Simulation summary

Ni4Pd5 [Immm, No. 71], spin-paired calculation
functional: rMS-RPBEl
N(E) within ~0.4 eV of EF: 1.947 states/eV per atom

Ag6MnTi [P4/mmm, No. 123]
functional: BEEF-vdW
N(E) within ~0.2 eV of EF: 0.825 states/eV per atom
spin polarization near the Fermi level: 12.49 %
highest spin magnetic moment among all atomic sites: 4.211 μB

C6H9BF3NO [P2_1/c, No. 14]
functional: HSE06+D3(BJ)
formation energy: -0.8 eV/atom

HgPd2MgSr [I-4m2, No. 119]
functional: DFT-r2SCAN
density ρ: 7.814 g/cm^3
mean nearest-neighbour distance: 2.817 Å
lattice parameter a: 4.283 Å
lattice constant c: 12.17 Å
mean bond length between the Hg site and its 4 nearest neighbours: 2.748 Å

open-framework Si (Si24) [Cmcm], +1.6% uniaxial strain along [001], other dimensions held
functional: DFT-HSE06
me*: 0.29 m0
measured: unstrained Si (phase not stated): electron mass 0.19 m_e (light electrons (smaller of two masses))

L10 RhV, +3.38% shear, axes [110] and [001]
functional: DFT-r2SCAN
mean nearest-neighbour distance: 2.597 Å
min. Rh–1NN distance: 2.597 Å
distance from rhodium to the furthest atom in its first coordination sphere: 2.719 Å

La2PtAu [Pmc21]
functional: PET-OMat-S (machine-learned potential)
volume: 27 Å3/atom

Ga8Mn3Hf [P3m1, No. 156], at 3 GPa
functional: SevenNet-l3i5 (machine-learned potential)
volume: 16 Å3/atom

Ti2ScAs [Cmcm, No. 63]
functional: DFT-r2SCAN
N(E) within ~0.2 eV of EF: 0.591 states/eV per atom
spin polarization near the Fermi level: -15.56 %
shear modulus (VRH average): 67.01 GPa
Hill-averaged Young's modulus: 166.3 GPa
highest spin magnetic moment among all atomic sites: 0.547 μB
VRH Poisson's ratio: 0.241

CuAu [Pm-3m, No. 221]
functional: r²SCAN-L
volume: 15 Å3/atom
measured: CuAu (P4/mmm): volume 14.39 Å³/atom (diffraction)

Ir2ZrTiY [I-4m2, No. 119]
functional: DFT-HSE06
volume: 21 Å3/atom

Pt3RuZr2Si4 [P-4m2, No. 115]
functional: PET-OMAD-S (machine-learned potential)
elastic tensor component C44: 62.69 GPa
VRH Poisson's ratio: 0.360
aggregate compressional wave velocity VP: 5.029 km/s
isotropic aggregate VS: 2.354 km/s
Debye characteristic temperature from elastic data: 314.8 K

W7O6F30 [R-3, No. 148], fixed Te7O6F30 cell
functional: DD-r²SCANH
calculated smallest valence-to-conduction band gap at the same k-point: 6.370 eV

Ta2Ru2C3 [C2/m, No. 12], fixed Cr2Ta2C3 cell
functional: DFT-PBEsol
bulk modulus K: 378 GPa

Ru2La3Si3 [C2/m, No. 12]
functional: PBEsol+DMFT
calculated energy gap: 0.0 eV

VBiF6 [R-3, No. 148]
functional: LAK
highest spin magnetic moment among all atomic sites: 1.882 μB